ZrSnSe3 (Pnma): theory against experiment

### Band gap
| source | value | notes |
|---|---|---|
| HSE06+D3 | 0.97 eV | calculated |
| HSE06 hybrid DFT | 1.19 eV | calculated |
| r²SCAN+rVV10 | 0.88 eV | calculated |
| r2SCAN meta-GGA | 0.97 eV | calculated |
| G0W0 with spin-orbit coupling | 1.56 eV | calculated |
| expt. | 1.0 eV | orthorhombic needle-like phase, single crystal, 300 K, spectroscopic ellipsometry |